Simulation summary

| Formula | Space group | System | Theory | Remark | Theoretical band gap [eV] | observed |
|---|---|---|---|---|---|---|
| NaCl-type calcium telluride (001) | - | slab thickness = 18.9 Å | WC | - | 1.73 | bulk CaTe (Fm-3m): optical gap 4.1 eV |
| SnPtSe4 | P2/c | sheet, 2 layers | HSE06 hybrid DFT | - | 1.57 | - |
| strontianite (strontium carbonate) | - | (001)-oriented surface, slab thickness = 4.2 Å | PBEsol+D3(BJ) | doubtful | 4.51 | - |
| K2NiF4-type barium orthostannate (001) | - | slab thickness = 19.8 Å | RPBE | doubtful | 2.99 | - |
| CrNb2CN2 | Imm2, #44 | - | DFT-LDA | - | 0.00 | - |
| barium zirconate (100) | I4/mcm, #140 | slab thickness = 9.0 Å | PBE0@PBE | - | 6.00 | bulk BaZrO3 (cubic perovskite, Pm-3m): band gap 5.3 eV |
| Cd3CoSe4 | Amm2, #38 | - | RPBE | - | 0.34 | - |
| half-Heusler lithium zinc phosphide | - | - | HSEsol | - | 1.72 | band gap 2.04 eV (half-Heusler) |
| Sn2GeSSe5 | Cm, #8 | isolated sheet, 3 ML | PBE+D3(BJ) | - | 0.34 | - |
| In3P2As (11-20) | P3m1, #156 | slab thickness = 6.4 Å | r2SCAN meta-GGA | - | 0.87 | - |
| CoAl2 (10-10) | P-3m1, #164 | slab thickness = 7.1 Å | DFT (PBE) | - | 0.00 | - |
| NaNbS3 | R3m | - | DFT (PBE) | - | 0.45 | - |
| Ti2NiSn (100) | Ama2, #40 | slab thickness = 6.8 Å | r2SCAN meta-GGA | - | 0.00 | - |
| 4H-silicon carbide (10-10) | - | d_slab = 10.7 Å, hydrogen termination | MS2 | - | 2.92 | bulk SiC (4H, P63mc): band gap 3.25 eV (298 K) |
| hafnium carbide | - | (001) thin film, ~9 Å thick, outermost Hf replaced by Ta | DFT (PBE) | - | 0.00 | - |
| skippenite (Bi2Se2Te) | - | isolated sheet, thickness 1 layer | PBE0@PBE | - | 2.30 | bulk Bi2Se2Te (alloy, R-3m): band gap 0.25 eV (ARPES at 10-80 K) |